Simulation summary

## Mg2La2Sb2P (I4/mmm)
MACE-MPA-0 (machine-learned potential) results
remark: without LO-TO splitting
highest optical phonon frequency at Γ: 519 cm-1

## FeS$_{6}$F$_{2}$ (P$\bar{1}$, #2), collinear AFM, moments changing sign from one (100) plane to the next
rev-vdW-DF2 results
volume per atom: 18.5 Å3/atom

## NaAgGa$_{2}$S$_{4}$ (I$\bar{4}$2m, #121)
r2SCAN meta-GGA results
electron effective mass: 0.23 mₑ

## C2ClNO (P-1)
rev-vdW-DF2 results
remark: doubtful
directionally averaged hole effective mass (harmonic mean): 4.228 mₑ

## Ni$_{2}$FeGaN (P4/mmm, #123)
HSE06 hybrid DFT results
bulk modulus K: 164 GPa

## PdSiS$_{4}$ (P2/m, #10)
PET-OMAD-S (machine-learned potential) results
remark: doubtful: it includes the strain energy of another functional's geometry
ΔE$_{f}$: -0.48 eV atom⁻¹

## ordered Sn$_{0.125}$Ge$_{0.125}$Si$_{0.75}$ (I$\bar{4}$, #82), (100) in-plane biaxial strain of +2.4%
DFT (PBEsol) results
energy relative to the unstrained structure: 10.79 meV atom⁻¹
average in-plane stress (tensile positive): 3.230 GPa

## Hf5Zr3Pt2Cu2 (Cm)
DFT (PBEsol) results
mean density of states in a window of roughly ±0.4 eV centred on E$_{F}$: 0.670 states/eV per atom

## Pb$_{2}$ZrSnO$_{6}$ (Pmm2, #25)
SevenNet-l3i5+D3(BJ) (machine-learned potential) results
lowest q = 0 optical phonon frequency ν$_{opt}$ (minus sign if imaginary): -94.19 cm-1

## Sb$_{3}$AsTe$_{3}$ (R$\bar{3}$m, #166)
DFT-LDA results
remark: doubtful: it includes the strain energy of another functional's geometry
ΔE$_{f}$: -0.07 eV atom⁻¹

## iridium diselenide (P4$_{2}$/mnm, #136)
HSE06 hybrid DFT results
computed bandgap energy: 0.00 eV
observed: IrSe2 (Pnma): band gap = 1.0 eV (powder, 300 K, optical absorption)

## CoIn3 (P42/mnm), -1.6% biaxial strain in the (100) plane
r2SCAN meta-GGA results
unit-cell parameter c: 6.965 Å
D$_{calc}$: 8.327 g/cm^3
mean nearest-neighbour distance: 2.580 Å
minimum first-shell distance around In: 2.565 Å
longest center-to-vertex distance in the In coordination polyhedron: 2.714 Å
ε$_{zz}$ (z normal to the (100) plane): 1.179 %
observed: unstrained CoIn3 (P42/mnm): a = 6.828, c = 7.091 Å (single crystal, single-crystal XRD)